Simulation summary

CuAu-I Al₀.₅In₀.₅As by GW (G0W0@PBE) → calculated band gap 1.20 eV
ordered Hf₀.₂₅Zr₀.₇₅Se₂ in Amm2 by LAK → conduction-band effective mass 0.65 m_0
ThNi₂Ge₂ in I4/mmm, under biaxial strain of +1.5% in the (001) plane, other dimensions fixed by SevenNet-l3i5 (machine-learned potential) (remark: without LO-TO splitting) → maximum zone-center phonon frequency (no LO-TO splitting) 215 cm-1
Mg₅Ni₉P₇ in P6̄ by DFT (PBE) → net magnetic moment μ 0.00 μ_B/atom
FePdNi₂ in P4/mmm by EAM (force field) → G_VRH 52.35 GPa, Hill Young's modulus EH 140.3 GPa, elastic tensor component C11 182.4 GPa, elastic tensor component C12 132.4 GPa, elastic tensor component C13 127.2 GPa, elastic tensor component C33 179.0 GPa
ordered FeSe₀.₂₅Te₀.₇₅ in P4mm by DFT (LDA) → N(E) within ~0.2 eV of EF 0.676 states/eV per atom, spin polarization ratio near the Fermi energy 17.01 %, maximum spin magnetic moment on a single atom 2.303 μ_B
SnCdSSe, sheet by PW91 → calculated band gap 0.65 eV
TaW2MoN4 in Amm2 by PET-OMat-S (machine-learned potential) → E_f -0.53 eV per atom
wurtzite InSb in P63mc by AM05 → lowest optical phonon frequency at Γ (imaginary shown as negative) 31.20 cm-1
Hf₂ZrSe₄Te₂ in C2/m, biaxial ε∥ = +1.2%, (100) plane by PBE+D3(BJ) → ΔE vs. the undeformed cell 1.634 meV/atom, avg. in-plane stress (+ = tension) 0.875 GPa
CdIn2GeO6 in P-6m2, at 4 GPa by DFT (PBE) → relative change in volume ΔV/V0 -3.688 %
HfSnO₄ in Cm by DFT (r2SCAN) → E_f -2.72 eV per atom
Ga₂CCl₂ in P3̄m1 by DFT (LDA) (remark: without LO-TO splitting) → maximum zone-center phonon frequency (no LO-TO splitting) 530 cm-1
Ag₆Cr₂O₈BrCl in P4mm by DFT (LDA) → cell length a 7.169 Å, c-axis length 5.206 Å, crystallographic density Dx 6.172 g/cm3, mean distance to the closest neighbouring atom 1.996 Å
monoclinic Na₂CO₃, biaxial ε∥ = -1.5%, (001) plane by PET-OMAD-S (machine-learned potential) → mean atomic volume 11.4 Å^3/atom; vs expt.: unstrained Na2CO3 (C2/m): volume 11.39 Å³/atom (110 K, diffraction)
CoAl3 in Pm-3m, +2.4% uniaxial strain along [111], other dimensions held by SevenNet-l3i5 (machine-learned potential) (remark: without LO-TO splitting) → maximum zone-center phonon frequency (no LO-TO splitting) 416 cm-1
Pb₂SnTiO₆ in I4/m by RPBE → calculated Eg (direct) 2.214 eV
Zr₂MoRu₃Si₃ in Amm2, biaxial ε∥ = +1.5%, (001) plane by DFT (r2SCAN) → largest Si–ligand distance in the first coordination shell 2.806 Å, strain component in the direction normal to (001) -1.297 %
ScNbO4 in Cmmm by AM05 → harmonic average of the effective mass of holes over crystal directions 2.175 m_0
ordered Mg₀.₅Zn₀.₅O in R3m, under biaxial strain of +2.4% in the (0001) plane, other dimensions fixed by DFT (r2SCAN) → lowest optical phonon frequency at Γ (imaginary shown as negative) 128.3 cm-1, one-third of the trace of the high-frequency dielectric tensor 3.537, orientationally averaged refractive index in the long-wavelength limit 1.881, Δn (ne − no) -0.043
SrNi₃As in P4/nmm by DFT (PBE) → cell length a 5.781 Å, c-axis length 4.974 Å
CaSe₂ in I4/mmm, under uniaxial strain of +3% in the [001] direction, other dimensions fixed by PBEsol+D3 → ΔE vs. the undeformed cell 3.218 meV/atom, σ (uniaxial, tension positive) 1.367 GPa
Mo3ReSe8 in Pmm2, on the lattice of Mo3ReS8 by DFT (LDA) → calculated band gap 0.00 eV
BaZnOS in Cmcm, -2% uniaxial strain parallel to [100] by DFT (r2SCAN) → cell length a 3.875 Å, unit-cell parameter b 13.05 Å, c-axis length 6.129 Å, crystallographic density Dx 5.376 g/cm3, mean distance to the closest neighbouring atom 2.279 Å, minimum distance from S to its nearest neighbors 2.307 Å; vs expt.: BaZnOS (Cmcm): a = 3.962, b = 12.854, c = 6.117 Å (240 K, diffraction, on the paper's own axes)